Calculated properties

[PET-MAD-S 1.6 (machine-learned potential)] kappa-Co3AlC in Pm-3m, #221, shear strain of +3% between the [110] and [001] directions: elastic strain energy = 2.820 meV/atom, shear stress = 3.084 GPa
[revTPSS] Sc2AsN in Cm, #8: hole conductivity effective mass (directional harmonic mean) = 0.495 m₀
[DFT (r2SCAN)] Ge2As2STe4 in Cm (remark: doubtful: the result may have an error that comes from the set-up or the analysis): mean radius of the first coordination shell around the arsenic site = 2.916 angstrom
[MACE-MPA-0 (machine-learned potential)] Ta2VN3 in P-6, #174: VRH shear modulus G = 68.07 GPa, E_VRH = 186.8 GPa, elastic stiffness coefficient c11 = 329.5 GPa, elastic stiffness coefficient c12 = 247.9 GPa, elastic stiffness coefficient c13 = 149.9 GPa, elastic stiffness coefficient c33 = 437.2 GPa
[DFT (r2SCAN)] Zr3AlC2 MAX phase: computed energy band gap = 0.00 eV
[DFT-PBEsol] CoSb2 in Pnnm, #58, uniaxial strain ∥ [010]: +1%: density of electronic states g(E) within roughly 0.2 eV on either side of the Fermi level = 0.311 states/eV per atom, elastic strain energy = 1.407 meV/atom, axial stress under uniaxial loading (tensile positive) = 2.330 GPa
[DFT-PBE] wurtzite GaN in P63mc: elastic stiffness coefficient c33 = 357.0 GPa, elastic stiffness coefficient c44 = 89.13 GPa, Poisson's ratio from the Hill-averaged bulk and shear moduli = 0.253, calculated Vickers hardness (empirical relation) = 15.71 GPa, longitudinal sound velocity v_l (polycrystalline) = 7.290 km/s, aggregate shear-wave velocity V_S = 4.194 km/s [expt.: C33 398 GPa (wurtzite), C44 105 GPa (wurtzite), Poisson's ratio 0.183 (298 K), Vickers hardness 15.1 GPa, longitudinal speed of sound 7.799 km/s (single crystal, average of measured single-crystal elastic constants), transverse speed of sound 4.444 km/s (single crystal, average of measured single-crystal elastic constants)]
[DFT-PBE] MoOSe in P4/nmm: V/N = 16.4 A^3/atom
[LAK] Cu2Cd2N in P4/mmm, #123 (remark: doubtful: it includes the strain energy of another functional's geometry): formation energy from the elements = 0.32 eV per atom
[DFT (r2SCAN)] AuBr in Fm-3m, #225: V/N = 24.0 A^3/atom [expt.: AuBr (I41/amd): volume 27.85 Å³/atom (diffraction)]
[DFT-PBEsol] GaAlAs2 in P3m1, #156: V/N = 22.8 A^3/atom
[DFT-PBEsol] NiAs-type CrTe: cell parameter a = 4.036 angstrom, length of lattice vector c = 5.919 angstrom, theoretical density = 7.144 g/cm3, nearest-neighbor distance averaged over all atoms = 2.760 angstrom [expt.: a = 3.98, c = 6.21 Å (NiAs type (B8))]
[DFT-PBEsol] LuAlZrO5 in Amm2, #38, 6 GPa: computed energy band gap = 3.52 eV
[DFT (r2SCAN)] MgSiO3 in C2/m, at 6 GPa: computed direct band gap = 5.723 eV [expt.: MgSiO3 (enstatite, Pbca) at ambient pressure: band gap 8.8 eV (300 K, normal-incidence specular reflectance)]
[PET-OMat-S+D3(BJ) (machine-learned potential)] In4P2AsSb in Pm, #6: VRH shear modulus G = 24.94 GPa, E_VRH = 64.71 GPa, Poisson's ratio from the Hill-averaged bulk and shear moduli = 0.297, calculated Vickers hardness (empirical relation) = 3.766 GPa, longitudinal sound velocity v_l (polycrystalline) = 4.073 km/s, aggregate shear-wave velocity V_S = 2.188 km/s
[PET-MAD-S 1.6 (machine-learned potential)] InGaS2 in I222: V/N = 23.4 A^3/atom